Computed values

[SG4] NbWTi₂O₈ (#35): average DOS within approximately ±0.4 eV of the Fermi level = 0.474 states/eV per atom
[DFT-PBEsol] NaAcPb2S4 (I4/mmm) (remark: without LO-TO splitting): highest Γ-point phonon frequency = 224 cm⁻¹
[DFT-HSE06] Hf5In (P-62m), (10-10) surface, 4.7 Å film: calculated bandgap energy = 0.00 eV
[DFT-r2SCAN] Ti5MoCo4 (P4/mmm): unit-cell edge length a = 3.030 angstrom, lattice constant c = 14.65 angstrom
[DFT-HSE06] InGa₃AlP₅ (#8): closest atom–atom distance = 2.363 angstrom
[DFT (LDA)] P (#164): volume = 17.8 Å³ per atom [experiment: P (Cmce): volume = 19.03 Å³/atom (293 K, diffraction)]
[DFT-r2SCAN] Pt5AlSn (P4/mmm), neutral Al-on-Sn antisite, 28-atom cell: average outward displacement of the defect's nearest neighbors = -0.059 angstrom, maximum displacement of a host atom from its unrelaxed position = 0.397 angstrom
[EAM (force field)] TaWMo₂ (#44): isotropic shear modulus μ (Hill approximation) = 113.3 GPa, modulus of elasticity (Hill average) = 296.2 GPa, VRH Poisson's ratio = 0.307, vL (polycrystal) = 5.349 km/s, S-wave velocity of the polycrystalline material = 2.824 km/s, Debye temperature from elastic constants = 371.0 K
[DFT-PBEsol] GeSi3 (Pmmn), (001) surface, 21.9 Å film, hydrogen-capped (remark: doubtful: the cell's symmetry or starting geometry may have kept it from a lower structure): surface formation energy with respect to the bulk and H₂ molecules = 0.570 J/m2
[DFT-HSE06] Rb₂ZrCl₄Br₂ (#87): calculated bandgap energy = 4.59 eV [experiment: Rb2ZrCl4Br2 (alloy, Fm-3m): optical gap = 3.78 eV (optical band gap)]
[DFT-PBEsol] corundum-type Ti₂O₃, niobium substituting for titanium, 1 in 16: average DOS within approximately ±0.4 eV of the Fermi level = 0.578 states/eV per atom
[DFT-PBEsol] Ba₃Mg₂Cu₂Sb₄ (#164), neutral antimony vacancy (4-fold site), 44-atom cell, from the pure elements: E_form = 2.92 eV
[WC] CaLaSi₂, (001) film, about 13 Å thick (on the ordered crystal's own axes): workfunction = 3.76 eV
[PET-OMAD-S (machine-learned potential)] Pd₈TeSe (#5): volume = 15.6 Å³ per atom
[DFT (LDA)] K₂Pb₂O₃ (#199), fluorine substituting for oxygen, 1 in 12 (remark: doubtful: it includes the strain energy of another functional's geometry): substitution energy E_sub = -0.58 eV
[DFT-PBEsol] Sr₄CuNi₃Ge₂Si₂ (#42) (remark: doubtful: the cell and its end members may not have kept one structure): mixing energy relative to Sr₂Ni₂GeSi and Sr₂Cu₂GeSi in the P4mm structure = 7.504 meV atom⁻¹